First-principles data

[GW (G0W0 from PBE)] Nowotny–Juza ZnLiP: calculated E_gap = 1.83 eV; vs experimental value: band gap = 2.04 eV (optical measurement at room temperature)
[hybrid DFT (HSE06)] rhombohedral LaFeO3 [R-3c], at 7.5 GPa (remark: doubtful): calculated E_gap = 1.59 eV
[hybrid DFT (HSE06)] B7N5P2 [I-4m2], at 10 GPa: calculated E_gap = 1.45 eV
[r2SCAN+D3(BJ)] H8N2IBr [P4mm]: calculated E_gap = 4.34 eV